crystal  symmetry  case  experiment  method  remark  result
Pt4VGe3  I4/mmm, No. 139  -  -  BEEF-vdW  -  electronic density of states near the Fermi level (within about 0.2 eV) 0.735 states/eV per atom; near-EF spin polarization 24.00 %; largest atomic spin magnetic moment 1.648 μ_B
Mg4CuGa  I422  -  -  GGA-PBEsol  -  electronic density of states near the Fermi level (within about 0.2 eV) 0.376 states/eV per atom
MgZrRuRh  P-43m  -  -  AM05  -  electronic density of states near the Fermi level (within about 0.4 eV) 0.503 states/eV per atom
In2AgAu  P3m1, No. 156  -  -  WC  doubtful  mean Fermi speed 7.911 10⁵ m/s
AgCu3  P4/nmm  -  -  GGA-PBEsol  -  volume per atom 12.7 Å³/atom
C6H14N4O6  P21/c, No. 14  -  volume 9.43 Å³/atom (297 K, diffraction)  HSE06+D3  -  volume per atom 8.6 Å³/atom
SnInV6  Pm-3, No. 200  -  -  SevenNet-l3i5 (machine-learned potential)  -  volume per atom 15.5 Å³/atom
fcc xenon  Fm-3m, No. 225  -  optical gap 8.37 eV (n=1 exciton in vacuum-ultraviolet absorption)  r2SCAN+D3(BJ)  -  calculated direct band gap 6.942 eV
FeTlAg2S4  I-4, No. 82  -  -  HSE  -  largest atomic spin magnetic moment 3.853 μ_B
K5H4Br  R-3m, No. 166  -  -  r²SCAN  -  formation energy -0.63 eV per atom
hcp tantalum metal  P63/mmc, No. 194  -  -  optB88-vdW  without LO-TO splitting  highest Γ-point phonon frequency 184 cm-1
Ni3MnFe  Cmcm, No. 63  -  -  TM  -  electronic density of states near the Fermi level (within about 0.2 eV) 0.672 states/eV per atom; near-EF spin polarization -55.62 %; largest atomic spin magnetic moment 3.482 μ_B
MoBaF6  R-3, No. 148  shear strain of +3.38% between the [11-20] and [0001] directions  -  MS-B86bl  doubtful: the average over energy may be far from the value at the Fermi level itself, and can even change the other way  electronic density of states near the Fermi level (within about 0.2 eV) 1.000 states/eV per atom
Al3Cu2CoTaScLi  Pm, No. 6  -  -  HSE  -  electronic density of states near the Fermi level (within about 0.2 eV) 0.456 states/eV per atom
Cu3Ir4Fe2  C2/m, No. 12  -  -  GGA-PBEsol  -  average of the 12 shortest interatomic distances from the Cu site 2.613 angstrom
gallium(II) bromide  Cm, No. 8  -  -  rev-vdW-DF2  -  volume per atom 32.8 Å³/atom